DFT results

Compound & Space group & Method & Result & expt. \\
\hline
rock-salt YAs & Fm-3m & HSE12 & volume per atom 24.5 Å³/atom & volume 24.21 Å³/atom (diffraction) \\
PdRuTi4 & P4/mmm & DFT-HSE06 & near-Fermi-level density of states (DOS, window half-width ≈ 0.4 eV) 0.527 states/eV per atom & - \\
AlAg3Sr2 & Cm & PET-MAD-S 1.6 (machine-learned potential) & volume per atom 25.4 Å³/atom & - \\
Al6PAs3Sb2 & P-4m2 & DFT-PBEsol & volume per atom 24.4 Å³/atom & - \\